DFT results

Crystal; Symmetry; Case; Theory; Remark; Cell volume per atom [Å³/atom]; measured
HfZr₂CrN₄; P4mm; -; MACE-MPA-0 (machine-learned potential); not the ground state; 11.4; -
MoSeTe; P-6m2; -; DFT (LDA); -; 21.6; -
CsO₃Br; R3m; -; PET-OMAD-S (machine-learned potential); -; 19.7; -
ordered MoSe₀.₂₅Te₁.₇₅; P3m1; -; rVV10; -; 25.9; -
Sn₂Si₄CGe₅; Cm; -; DFT (r2SCAN); -; 21.4; -
CaCoO2; P4/mmm; +1% uniaxial strain along [100]; PET-OMat-S (machine-learned potential); -; 12.4; -
Gd₂Fe₅B₂C₂; C2/m; -; PBE+U; -; 12.0; -
ordered InP₀.₂₅Sb₀.₇₅; Pmm2; -; DFT-PBEsol; -; 32.1; -
Ag5SbS4; Cmc21; +1% biaxial strain in the (010) plane; PET-OMAD-S (machine-learned potential); -; 20.1; unstrained Ag5SbS4 (Cmc21): volume = 20.87 Å³/atom (diffraction)
BiAsSeTe2; R3m; -; PET-OMat-S+D3(BJ) (machine-learned potential); -; 28.6; -
Zn6SeSTe4; C222; -; DFT (r2SCAN); -; 25.9; -
2H-WSe₂; -; -; DFT (LDA); -; 19.5; volume = 20.26 Å³/atom (diffraction)
SiGe5N8; Pm; +1.5% biaxial strain in the (001) plane; DFT (r2SCAN); -; 12.2; -
ordered Hg₀.₅Zn₀.₅S; P3m1; P = 2 GPa; MACE-MPA-0 (machine-learned potential); -; 22.7; -
AuBi₃; P4/mmm; P = 3 GPa; DFT-PBEsol; -; 28.7; -
AsTaO₄; Cmmm; -; MACE-MPA-0 (machine-learned potential); -; 12.5; -
ReIrCu₂N₆; R-3; P = 4 GPa; PET-OMAD-S (machine-learned potential); -; 10.0; -
RuNi₅Cu₂Al₈; Cmmm; -; DFT-PBEsol; -; 12.2; -
In₃NPSb; P3m1; -; revPBE+D3(BJ); -; 24.7; -
NbN; I41md; -1% biaxial strain in the (100) plane; PET-OMat-S (machine-learned potential); -; 11.0; unstrained NbN (Fm-3m): volume = 10.52 Å³/atom (diffraction)
Fe5Ni; Cmmm; +1.5% biaxial strain in the (001) plane; PET-OMat-S (machine-learned potential); -; 11.8; -
ordered InP₀.₂As₀.₄Sb₀.₄; R3m; -; DFT (LDA); -; 29.7; -
HfZr3O8; Amm2; -2% biaxial strain in the (001) plane; DFT (r2SCAN); -; 10.9; -
LaVO₃; Pm-3m; -; DFT-PBEsol; -; 11.3; volume = 11.96 Å³/atom (diffraction)